- ordered Ga0.5Al0.5As [Cm], under uniaxial strain of +1.6% in the [100] direction, other dimensions fixed: PW91 orientationally averaged effective hole mass (harmonic average) 0.149 m₀
- Al1 O3 Sc1 [I4/mcm], at 8 GPa: PBEsol (remark: doubtful) orientationally averaged effective hole mass (harmonic average) 1.102 m₀
- Pb2ZrHfO6 [P4mm]: PBEsol orientationally averaged effective hole mass (harmonic average) 0.562 m₀, relative energy vs. the Pmm2 polymorph -0.07 meV/atom
- cubic K2SnBr6 [Fm-3m]: r²SCAN (remark: doubtful) orientationally averaged effective hole mass (harmonic average) 1.124 m₀
- tetragonal perovskite BaTiO3: MS2 (remark: doubtful) orientationally averaged effective hole mass (harmonic average) 1.232 m₀
- Hf1 O6 Si2 [C222], sheared by +1.5% between the [001] and [100] axes: PBE (remark: doubtful) orientationally averaged effective hole mass (harmonic average) 2.027 m₀
- Cs1 H2 O4 Sb1 [P21], (001)-plane biaxial strain: -2.25%: revPBE (remark: doubtful) orientationally averaged effective hole mass (harmonic average) 7.944 m₀
- Hf1 O3 Sr1 [Cmcm]: PBE (remark: doubtful) orientationally averaged effective hole mass (harmonic average) 1.814 m₀
- C5 Pb1 Si4 [R3m], (0001)-plane biaxial strain: -3.6%: r²SCAN (remark: doubtful: the gap is so narrow that the bands may be inverted) orientationally averaged effective hole mass (harmonic average) 0.537 m₀
- Cd1 Ga2 S4 [Fd-3m], [001] axis strained uniaxially by -1.2%: PBEsol (remark: doubtful) orientationally averaged effective hole mass (harmonic average) 0.665 m₀ [measured: unstrained Cd1 Ga2 S4 (I-4): hole mass = 0.59 m_e (single crystal, 10 K, analysis of measured exciton spectra)]
- HfTiS4, sheet: r²SCAN orientationally averaged effective hole mass (harmonic average) 0.216 m₀
- Br6 Cs2 Pb1 Zn1 [Pmm2]: BLYP+D3 orientationally averaged effective hole mass (harmonic average) 0.332 m₀
- Bi5 Sb1 Se9, isolated sheet: PBEsol orientationally averaged effective hole mass (harmonic average) 0.732 m₀
- Al1 B3 N4 [Amm2], at 2 GPa: r2SCAN+rVV10 (remark: doubtful) orientationally averaged effective hole mass (harmonic average) 1.329 m₀
- Al2 La1 Lu1 O6 [R3], (0001)-plane biaxial strain: -0.5%: optB88-vdW orientationally averaged effective hole mass (harmonic average) 1.710 m₀
- Cd2HgF6 [C2/c]: PBEsol (remark: doubtful) orientationally averaged effective hole mass (harmonic average) 5.657 m₀
- Bi2 Pb1 Se4, isolated sheet, uniaxial strain εyy = +2%, y in-plane and ⊥ shortest lattice vector: PW91 orientationally averaged effective hole mass (harmonic average) 0.758 m₀
- O6 Sn1 Sr2 Zr1 [I4/m], (001)-plane biaxial strain: +1.5%: vdW-DF-cx (remark: doubtful) orientationally averaged effective hole mass (harmonic average) 2.173 m₀
- ordered AlSe0.5S0.5, isolated sheet: PBE+D3(BJ) (remark: doubtful) orientationally averaged effective hole mass (harmonic average) 3.005 m₀
- Ga1 In2 N4 Sc1 [Cm]: LDA (remark: doubtful) orientationally averaged effective hole mass (harmonic average) 1.184 m₀
- Ga1 In1 O3 [R32], (0001)-plane biaxial strain: -2.25%: PBE (remark: doubtful) orientationally averaged effective hole mass (harmonic average) 2.333 m₀, strain-induced change in total energy 13.77 meV/atom
- SnZn5S6 [P3m1]: PBE orientationally averaged effective hole mass (harmonic average) 0.560 m₀
- O6 Pb1 Ti1 Y2 [R32]: PW91 orientationally averaged effective hole mass (harmonic average) 4.978 m₀
- Y2Sc5AlN8 [C222]: SCAN orientationally averaged effective hole mass (harmonic average) 0.355 m₀
- CaMgCl4 [C2/m], C2/m order with 50% unlike pairs: LDA orientationally averaged effective hole mass (harmonic average) 1.242 m₀
- YScGaN3 [Imm2], -3% biaxial strain in the (001) plane: PBEsol orientationally averaged effective hole mass (harmonic average) 0.472 m₀, strain-induced change in total energy 28.46 meV/atom, average in-plane stress (σxx + σyy)/2 (tensile > 0) -13.13 GPa
- ordered Ga0.375Al0.625As [P3m1], (11-20)-plane biaxial strain: -1.2%: r²SCAN orientationally averaged effective hole mass (harmonic average) 0.259 m₀, strain-induced change in total energy 3.377 meV/atom, average in-plane stress (σxx + σyy)/2 (tensile > 0) -1.952 GPa
- thortveitite-type Cd2V2O7, -3.6% (001) biaxial strain, out-of-plane dimension fixed: PBEsol orientationally averaged effective hole mass (harmonic average) 1.666 m₀, strain-induced change in total energy 24.60 meV/atom, average in-plane stress (σxx + σyy)/2 (tensile > 0) -7.913 GPa
- Ba1 O8 P2 Sn1 [C2/m], [001] axis strained uniaxially by +2.4%: LDA (remark: doubtful) orientationally averaged effective hole mass (harmonic average) 2.286 m₀
- K1 Na2 S3 [Amm2], [100] axis strained uniaxially by +2.25%: vdW-DF-cx orientationally averaged effective hole mass (harmonic average) 1.405 m₀
- Lu2 O9 Sc3 Y1 [P3m1], (0001)-plane biaxial strain: -1.5%: PBEsol orientationally averaged effective hole mass (harmonic average) 0.920 m₀, strain-induced change in total energy 5.396 meV/atom, average in-plane stress (σxx + σyy)/2 (tensile > 0) -4.710 GPa
- Mg1 S2 Sr1 [R-3m]: PBEsol orientationally averaged effective hole mass (harmonic average) 0.460 m₀